Calculations on Ru2CuAl (space group Pmmm) with PBEsol yield a K0 of 231 GPa.
With EAM (force field), we obtain for Ta4Cu3 (space group P6/mmm) a K0 of 123 GPa.
With LDA, we obtain for 1T-CrSe2 a magnetic moment of 0.74 μB per atom.
With MS-B86bl, we obtain for Ti2N (space group P-3m1) (+3.6% shear strain between [11-20] and [1-100]) an average DOS within approximately ±0.2 eV of the Fermi level of 0.941 states/eV per atom, a ⟨vF⟩ of 2.367 10⁵ m/s, an E_strain of 6.815 meV per atom and a stress in shear of 5.622 GPa.
With SevenNet-0 (machine-learned potential), we obtain for delafossite LuAgO2 a highest Γ-point phonon frequency of the simulation cell of 633.8 cm^-1.
With PBEsol, we obtain for Sc2YAl2N5 (space group R3m) (-1.5% biaxial strain in the (0001) plane) an E_strain of 7.593 meV per atom and an average in-plane normal stress (+ tensile, − compressive) of -7.816 GPa.
Calculations on ordered Mg0.6Cd0.4 (space group C2/m) with SCAN yield an average DOS within approximately ±0.4 eV of the Fermi level of 0.310 states/eV per atom.
Calculations on super-Cmcm InSb with HSE12s (remark: without LO-TO splitting) yield a top zone-centre optical mode of 156 cm^-1. When InSb (F-43m) is measured, the highest zone-centre phonon is 184.8 cm⁻¹.